rhenium phosphide Re2P (Pnma, orthorhombic) by PBE+D3 => G_iso 200 GPa, orientation-averaged Young's modulus 496 GPa, effective isotropic Poisson ratio 0.242, elastic constant C11 674 GPa, elastic constant C12 215 GPa, elastic constant C13 203 GPa
NiO (Fm-3m) by DFT-PBE => G_iso 74.5 GPa, orientation-averaged Young's modulus 198 GPa, effective isotropic Poisson ratio 0.330, elastic constant C11 337 GPa, elastic constant C12 122 GPa, elastic constant C13 122 GPa; vs experiment: shear modulus 90.8 GPa (at 298 K, from the elastic constants), Young's modulus 220 GPa (298 K, fully dense), Poisson's ratio 0.28 (single crystal, 298 K), C11 344.6 GPa (bunsenite, single crystal, 298 K), C12 125 GPa
siderite (FeCO3) (R-3c) by r2SCANh => G_iso 47.4 GPa, orientation-averaged Young's modulus 127 GPa, effective isotropic Poisson ratio 0.335, elastic constant C11 233 GPa, elastic constant C12 123 GPa, elastic constant C13 84.2 GPa; vs experiment: shear modulus 51 GPa (siderite, isotropic polycrystalline average), Poisson's ratio 0.32 (siderite), C11 229 GPa (by Brillouin spectroscopy), C12 112 GPa (by Brillouin spectroscopy), C13 75 GPa (by Brillouin spectroscopy); FeCO3 (siderite, R-3c): Young's modulus 125 GPa (film, 298 K, average, polycrystalline corrosion scale grown on carbon steel, Vickers micro-indentation)
matlockite-type SrClF (P4/nmm) by DFT-PBEsol => G_iso 26.7 GPa, orientation-averaged Young's modulus 68.8 GPa, effective isotropic Poisson ratio 0.289, elastic constant C11 92.5 GPa, elastic constant C12 29.2 GPa, elastic constant C13 42.0 GPa; vs experiment: C11 93.8 GPa (ultrasonic and Brillouin scattering), C12 29.6 GPa (ultrasonic and Brillouin scattering)
chalcopyrite SnCdAs2 by r2SCAN0 => G_iso 29.4 GPa, orientation-averaged Young's modulus 76.0 GPa, effective isotropic Poisson ratio 0.291, elastic constant C11 86.9 GPa, elastic constant C12 47.3 GPa, elastic constant C13 48.5 GPa; vs experiment: Young's modulus 75 GPa
Ca3Al2Si3O12 (Ia-3d) by HSE06+D3 => G_iso 113 GPa, orientation-averaged Young's modulus 279 GPa, effective isotropic Poisson ratio 0.237, elastic constant C11 338 GPa, elastic constant C12 96.0 GPa, elastic constant C13 96.0 GPa; vs experiment: shear modulus 104 GPa (garnet, 298 K), Poisson's ratio 0.234 (295 K, Voigt-Reuss-Hill average of measured elastic constants), C11 322 GPa (295 K, Brillouin scattering), C12 92.2 GPa (grossular garnet, single crystal, 300 K)
indium arsenide InAs by DFT-r2SCAN => G_iso 28.6 GPa, orientation-averaged Young's modulus 73.6 GPa, effective isotropic Poisson ratio 0.286, elastic constant C11 82.2 GPa, elastic constant C33 82.2 GPa, elastic constant C44 38.2 GPa; vs experiment: shear modulus 30.5 GPa (isotropic average), Young's modulus 74 GPa, Poisson's ratio 0.282 (isotropic average of measured elastic constants), C11 83.3 GPa (single crystal, 300 K), C44 39.56 GPa (single crystal, 300 K)
skutterudite Ru4PrP12 by r2SCAN0 => G_iso 121 GPa, orientation-averaged Young's modulus 300 GPa, effective isotropic Poisson ratio 0.239, elastic constant C11 346 GPa, elastic constant C12 115 GPa, elastic constant C13 115 GPa
skutterudite CoAs3 (Im-3, cubic) by optB86b-vdW => G_iso 87.4 GPa, orientation-averaged Young's modulus 211 GPa, effective isotropic Poisson ratio 0.206, elastic constant C11 255 GPa, elastic constant C12 52.2 GPa, elastic constant C13 52.2 GPa
Ba (Im-3m) by HSE06+D3 => G_iso 6.30 GPa, orientation-averaged Young's modulus 15.2 GPa, effective isotropic Poisson ratio 0.210, elastic constant C11 12.3 GPa, elastic constant C12 7.0 GPa, elastic constant C13 7.0 GPa; vs experiment: shear modulus 4.8 GPa, Young's modulus 12.4 GPa (BCC, 298 K), Poisson's ratio 0.28 (bcc), C11 12.6 GPa (single crystal), C12 8 GPa (single crystal)
xenotime HoPO4 by vdW-DF2 => G_iso 63.4 GPa, orientation-averaged Young's modulus 165 GPa, effective isotropic Poisson ratio 0.300, elastic constant C11 259 GPa, elastic constant C12 25.3 GPa, elastic constant C13 90.0 GPa; vs experiment: Young's modulus 170 GPa (polycrystal, 98% dense), Poisson's ratio 0.299 (polycrystal, 98% dense)
β-NaBH4 (P4_2/nmc, tetragonal) by BLYP => G_iso 7.25 GPa, orientation-averaged Young's modulus 19.0 GPa, effective isotropic Poisson ratio 0.312
Pb (Fm-3m, cubic) by r2SCAN+D4 => G_iso 11.4 GPa, orientation-averaged Young's modulus 31.5 GPa, effective isotropic Poisson ratio 0.387, elastic constant C11 53.6 GPa, elastic constant C12 42.6 GPa, elastic constant C13 42.6 GPa; vs experiment: shear modulus 5.59 GPa (fcc), Young's modulus 16 GPa (thin rod), Poisson's ratio 0.45 (298 K), C11 49.5 GPa (at room temperature, on a single crystal), C12 40.9 GPa (fcc, single crystal, 298 K)
rhodochrosite (MnCO3) by r2SCAN+U => G_iso 47.2 GPa, orientation-averaged Young's modulus 124 GPa, effective isotropic Poisson ratio 0.313, elastic constant C11 216 GPa, elastic constant C12 91.6 GPa, elastic constant C13 74.2 GPa; vs experiment: C11 224 GPa (Brillouin scattering), C12 93 GPa (Brillouin scattering), C13 76 GPa (Brillouin scattering)
B2 NiAl (Pm-3m) by B3LYP => G_iso 73.6 GPa, orientation-averaged Young's modulus 191 GPa, effective isotropic Poisson ratio 0.298, elastic constant C11 218 GPa, elastic constant C12 128 GPa, elastic constant C13 128 GPa; vs experiment: shear modulus 71.5 GPa (B2, 298 K), Young's modulus 190 GPa, Poisson's ratio 0.313 (298 K), C11 211.5 GPa (single crystal), C12 143 GPa (B2, single crystal, 298 K)
Ti2GeC MAX phase (P6_3/mmc, hexagonal) by RPBE => G_iso 101 GPa, orientation-averaged Young's modulus 247 GPa, effective isotropic Poisson ratio 0.217, elastic constant C11 272 GPa, elastic constant C12 71.3 GPa, elastic constant C13 87.6 GPa